Calculated properties

Sr4V3O10 (space group I4/mmm) | r²SCAN | cell volume per atom: 12.1 Å³ per atom
Cl₆Mn₂V (space group #148) | GGA-PBE | cell volume per atom: 26.0 Å³ per atom
barium sulphate (space group #88) | GGA-PBE | cell volume per atom: 14.9 Å³ per atom [expt.: BaSO4 (Pnma): volume 14.46 Å³/atom (diffraction)]
As₂FeKV (space group #119) | r²SCAN | cell volume per atom: 22.1 Å³ per atom
BaBiO₆Ta (space group #188) | r²SCAN | cell volume per atom: 16.6 Å³ per atom
MnNi₂O₆ (space group #162) | r2SCAN+rVV10 | cell volume per atom: 9.9 Å³ per atom
Ba₃In₂P₄ (space group #15) | HSE | cell volume per atom: 30.2 Å³ per atom
Ho₅Tl₃ (space group #12) | r²SCAN | cell volume per atom: 28.4 Å³ per atom
ClLuO₃Ti (space group #12) | GGA-PBE | cell volume per atom: 14.8 Å³ per atom
Ba₂NaNbO₆ (space group #44) | r²SCAN | cell volume per atom: 15.9 Å³ per atom
InTi₃ (space group #221) | GGA-PBE | cell volume per atom: 18.1 Å³ per atom
AgCoF₆Tl₂ (space group #225) | r²SCAN | cell volume per atom: 15.1 Å³ per atom
Bi₂IPt (space group #166), spin-unpolarized | r²SCAN | cell volume per atom: 30.7 Å³ per atom
TKPP (space group #160) | r²SCAN | cell volume per atom: 17.6 Å³ per atom
BRbS₂ (space group #167) | r²SCAN | cell volume per atom: 27.6 Å³ per atom [expt.: volume 26.48 Å³/atom (diffraction)]
antiperovskite Mg₃NSb | r²SCAN | cell volume per atom: 16.4 Å³ per atom